Computed values

formula & symmetry & case & method & remark & result & experiment \\
\hline
barium manganese arsenide (BaMn₂As₂) & I4/mmm & - & LDA & - & spin moment at the Mn site 1.53 μ_B & ordered moment 3.88 μB (tetragonal ThCr2Si2-type, for Mn, 10 K, neutron powder diffraction) \\
RbBiGeS4 & P21/c & - & HSE06, corrected for spin-orbit coupling & - & calculated Eg^dir 2.57 eV & - \\
silver orthoperiodate (Ag₅IO₆) & R-3c & - & LAK & - & cell length a 6.036 Å; c 32.852 Å & a = 5.937, c = 32.147 Å (diffraction) \\
A15 Zr₃Au & - & - & PBE+D3 & - & average volume per atom 20.2 A^3/atom & volume 20.64 Å³/atom (diffraction) \\
Ba1 Mn2 Sb2 & I4/mmm & - & r²SCAN & - & atomization energy per atom 3.47 eV per atom & - \\
tetragonal thallium monoselenide & I4/mcm & structure relaxed with r2SCAN+rVV10 & HLE17 & - & calculated electronic band gap 0.38 eV & band gap 0.74 eV (298 K) \\
rutile-type iron(II) fluoride & - & - & LAK & - & cell length a 4.667 Å; c 3.376 Å & a = 4.7 Å (tP6) \\
C15 HfCo2 & Fd-3m & - & OFR2 & - & total magnetic moment per atom 0.50 μB per atom & - \\
CdI2-type magnesium iodide & - & - & optB86b-vdW & - & average volume per atom 34.2 A^3/atom & volume 34.18 Å³/atom (150 K, diffraction) \\
BaNd2ZnO5 & I4/mcm & - & B3LYP & - & high-frequency dielectric constant 4.10 & - \\
YIG (Y₃Fe₅O₁₂) & Ia-3d & at the HSE06-D3 geometry & HSE & of the electrons alone, at long wavelengths & refr. index 2.15; birefringence δ 0.000 & refractive index 2.19 (garnet, single crystal, at 1550 nm) \\
Cs1 Se3 Y1 Zn1 & Cmcm & - & r²SCAN & - & formation energy -1.67 eV per atom & - \\